Calculated properties

[PET-MAD-S 1.6 (machine-learned potential)] YScAl2N4 in P2/m, +3.6% biaxial strain in the (001) plane: volume per atom = 11.2 Å3/atom
[r2SCAN+SOC] tetragonal ZnAu2Y3 in P4/mmm, No. 123: volume per atom = 22.8 Å3/atom
[r2SCAN meta-GGA] tetragonal HgCa4O5 in I4/m, No. 87: volume per atom = 13.9 Å3/atom
[DFT-LDA] Hf2Ge in I4/mcm: volume per atom = 18.4 Å3/atom
[HSE06 hybrid DFT] rhombohedral Mo3Nb2 in R-3m, No. 166, external pressure of 2 GPa: volume per atom = 16.1 Å3/atom
[vdW-DF2] monoclinic Sb2Te3 in C2/m, No. 12: volume per atom = 38.7 Å3/atom [observed: Sb2Te3 (R-3m): volume = 31.24 Å³/atom (diffraction)]
[DFT (PBEsol)] orthorhombic PdLuP in Amm2, No. 38: volume per atom = 17.5 Å3/atom
[PET-OMat-S (machine-learned potential)] ZnInGaSnN4 in Pm: volume per atom = 13.9 Å3/atom
[PET-OMAD-S+D3(BJ) (machine-learned potential)] trigonal Cd7MgSSe7 in P3m1, No. 156: volume per atom = 26.6 Å3/atom
[DFT (PBEsol)] PtIn6 in P4/mmm: volume per atom = 24.0 Å3/atom
[HSE06 hybrid DFT] orthorhombic Ni2Al3 in Immm, No. 71, +1% isotropic strain within the (100) plane (remark: doubtful: it relaxed to a cell whose proportions differ from the given one's by over 8%): volume per atom = 13.3 Å3/atom
[PET-OMat-S (machine-learned potential)] rhombohedral ZnMgLi2H6 in R3, No. 146, external pressure of 6 GPa: volume per atom = 8.0 Å3/atom